{"formula": "Li4InAsO6", "sg": "C2", "xc": "r2SCAN with HSE06 band edges", "n type limit below conduction band [eV]": 1.56}
{"formula": "GdTa3O9(201)", "sg": "C2/m", "case": "top layer Gd, then 2 O", "xc": "r2SCAN", "moment within spheres of topmost atoms (Gd) [μB]": 6.81}
{"formula": "Cu2SiSeS2", "sg": "Imm2", "case": "(100) surface, ending in Cu2SiSeS2 over Cu2SiSeS2", "xc": "r2SCAN", "empty surface states below conduction bottom [eV]": 0.19, "tensile surface stress averaged over directions [N/m]": 0.7}
{"formula": "CaSc2S4", "sg": "Pnma", "case": "calcium-on-scandium antisite, 4c site at fractional coordinates (0.06, 0.25, 0.39), growth optimized for forming this defect", "xc": "r2SCAN with HSE06 band edges", "remark": "further charges may be stable", "formation energy with Fermi level at valence band top (charge +1) [eV]": 1.87, "formation energy with Fermi level at valence band top (charge 0) [eV]": 1.52, "formation energy with Fermi level at valence band top (charge -1) [eV]": 1.63}
{"formula": "BeO", "sg": "P63mc", "case": "S migration by the interstitial mechanism, wurtzite, charge +2", "xc": "HSE06", "migration barrier (along [1 1 0]) [eV]": 0.91}
{"formula": "majindeite (Mg2Mo3O8)", "case": "(10-10) facet, top layer a half layer of O, then O", "xc": "r2SCAN+U", "calculated gap at face [eV]": 0.50}
{"formula": "Cd2GeSiP4", "sg": "I-4", "case": "Cr on Ge's site", "xc": "r2SCAN with HSE06 band edges", "unpaired electrons (charge +1)": 1, "unpaired electrons (charge 0)": 2, "unpaired electrons (charge -1)": 3, "unpaired electrons (charge -2)": 4}
{"formula": "YbCrO3 (ytterbium orthochromite)", "sg": "Pnma", "case": "(001) facet, top layer 2 O, then O", "xc": "r2SCAN", "tensile surface stress averaged over directions [N/m]": 1.6}
{"formula": "MgCd2Se3(010)", "sg": "Imm2", "case": "top layer CdSe, then MgSe", "xc": "r2SCAN+rVV10", "tensile surface stress averaged over directions [N/m]": 0.1}
{"formula": "monoclinic hafnium dioxide", "sg": "P2_1/c", "case": "fluorine interstitial defect next to zirconium at the hafnium position", "xc": "HSE06", "remark": "Zr_Hf–F_i(+1) can rearrange into a lower defect; Zr_Hf–F_i can rearrange into a lower defect", "net spin moment (charge +1) [μB]": 2}
{"formula": "CuHgSeBr", "sg": "Pmma", "case": "mercury-on-copper antisite, host decomposition products as atomic reservoirs", "xc": "r2SCAN+rVV10 with HSE06 band edges", "remark": "further charges may be stable", "formation energy with Fermi level at valence band top (charge +1) [eV]": -0.32, "formation energy with Fermi level at valence band top (charge -1) [eV]": 2.14}
{"formula": "CrB4 (chromium tetraboride)", "sg": "Pnnm", "experiment": "CrB4 (Immm): volume 7.45 Å³/atom (diffraction)", "xc": "r2SCAN", "volume [Å³/atom]": 7}
{"formula": "SrSc2(SeO3)4", "sg": "P-1", "case": "manganese at the scandium position, Wyckoff 1e, x = 0.5, y = 0.5, z = 0", "xc": "r2SCAN with HSE06 band edges", "remark": "further charges may be stable", "unpaired electrons (charge +1)": 3, "unpaired electrons (charge 0)": 4, "unpaired electrons (charge -1)": 5}
{"formula": "SrHf(AsO4)2(001)", "sg": "C2/m", "case": "top layer a half layer of Sr, then O", "xc": "r2SCAN", "surface energy [J/m2]": 0.7}
{"formula": "Cu10Hg3Zn2Sn5S20", "sg": "C2", "case": "(11-4) surface, ending in Cu10S10 over Hg3Zn2Sn5S10 and, on the other side, ending in Hg3Zn2Sn5S10 over Cu10S10", "xc": "r2SCAN", "mean surface energy [J/m²]": 0.48, "mean tensile surface stress averaged over directions [N/m]": 0.6}
{"formula": "MgZnSe2", "sg": "Pmc2_1", "case": "thulium at the zinc position", "xc": "HSE06", "remark": "4f levels left out", "transition level above valence band (+1/0) [eV]": 2.96, "transition level below conduction band (+1/0) [eV]": 0.04}